When a neutral v_Ti center in C4 Nb1 Ta1 Ti2 [No. 139] (relative to the pure elements, supercell of 32 atoms) is calculated with r²SCAN-L (remark: doubtful: it includes the strain energy of another functional's geometry), the formation energy is 6.07 eV.

We ran DFT-LDA on K2NaBP2 [C2/m] and found that its formation energy is -0.41 eV per atom.

When a neutral v_Rb center in Ca1 Mg1 Rb2 Sb2 [No. 115] (calculated in a cell of 24 atoms) is calculated with DD-RSH-CAM (remark: doubtful: the k-mesh, or the interpolation on it, may be too coarse), the calculated widest gap near the Fermi level is 1.740 eV.

We ran r²SCAN on the (1 1 0) Ni1 Ta1 Ti2 surface [No. 123] (8.4 Å thick film) and found that its density of states within about 0.2 eV of the Fermi level is 1.148 states/eV per atom.

We ran BLYP on the (100) surface of LaFeCN [P4/nmm] (3.6 Å film) (remark: doubtful) and found that its density of states within about 0.2 eV of the Fermi level is 0.629 states/eV per atom.

We ran r²SCAN+D3(BJ)-ATM on the (1 0 0) Ge1 Hf1 O4 surface [No. 125] (12.7 Å thick film) and found that its surface energy is 1.29 J/m².

We ran sX-LDA on a neutral v_S center in Al1 O2 S1 Y1 [No. 99] (calculated in a cell of 40 atoms) and found that its calculated widest gap near the Fermi level is 2.013 eV and its calculated gap between filled and empty levels is 2.013 eV.

When the (1 1 0) Al1 Cu1 Nb1 surface [No. 107] (4.1 Å thick film) is calculated with r²SCAN+SOC, the work function is 4.46 eV.

When Mn1 Ru5 [No. 10] is calculated with TASK, the net magnetic moment is 0.29 μB per atom.

When a neutral Ti_S center (3-fold site) in a sheet of S3 Ti1 (32-atom cell, Ti-rich growth conditions) is calculated with HSE, the formation energy is -1.74 eV.

We ran r²SCAN on α-B [No. 166] and found that its volume is 7.2 Å³ per atom. Experimentally, B (R-3m) has a volume of 7.32 Å³/atom (diffraction).

When the (0 1 0) Pt1 Si1 Y2 surface [No. 38] (9.9 Å thick film) is calculated with rev-vdW-DF2, the work function is 3.76 eV.

When the (001) surface of Ca2RhN2 [I4/mmm] (6.1 Å film) is calculated with r²SCAN, the work function is 2.42 eV.

We ran r²SCAN+SOC on a C_Se center in Se2 Zr3 [No. 139] (doped with 6.25% carbon) and found that its density of states within about 0.4 eV of the Fermi level is 0.480 states/eV per atom.

When Na9 Ta2 Te12 V1 [No. 156] is calculated with GGA-PBEsol, the hole mass (harmonic mean over directions) is 0.344 m_e.

When a Bi_Sb center (4-fold site) in Au1 La2 Pd4 Sb3 [No. 21] (1 in every 9 substituted) is calculated with r²SCAN, the lattice constant a is 6.483 Å, the lattice constant b is 6.539 Å, the lattice constant c is 10.62 Å, the mean distance from the doped site to its 4 nearest neighbours is 2.764 Å and the change in volume per atom is 0.623 %.

When Cd3MgS2Se2 [C2/m] is calculated with HSE, the calculated band gap is 1.18 eV.

We ran HSE on the (1 1 0) Cr5 Mo4 surface [No. 139] (18.9 Å thick film) (remark: doubtful: it includes the strain energy of another functional's geometry) and found that its surface energy is 3.16 J/m².

We ran GGA-PBEsol on a F_O center in O2 Pu1 [No. 225] (1 in every 16 substituted) (remark: doubtful) and found that its substitution energy is -0.37 eV.

We ran r²SCAN+rVV10 on the (001) surface of LaCoO3 [Pnma] (10.8 Å film) and found that its density of states within about 0.2 eV of the Fermi level is 0.175 states/eV per atom, its spin polarisation near the Fermi level is -54.23 % and its largest spin moment on one atom is 2.245 μB.

When a Rh_Nb center in Nb (1 in every 32 substituted) is calculated with r²SCAN+SOC, the density of states within about 0.4 eV of the Fermi level is 1.266 states/eV per atom.

When Co15 Cr1 Ta8 [No. 166] is calculated with r²SCAN (remark: doubtful), the largest spin moment on one atom is 1.438 μB.

We ran HSE on the (0 1 0) Ag1 Co1 La2 surface [No. 11] (11.1 Å thick film) and found that its density of states within about 0.2 eV of the Fermi level is 0.673 states/eV per atom.

We ran TPSS on Cr1 Ga2 Ti2 [No. 127] (remark: doubtful: it includes the strain energy of another functional's geometry) and found that its formation energy is -0.26 eV per atom.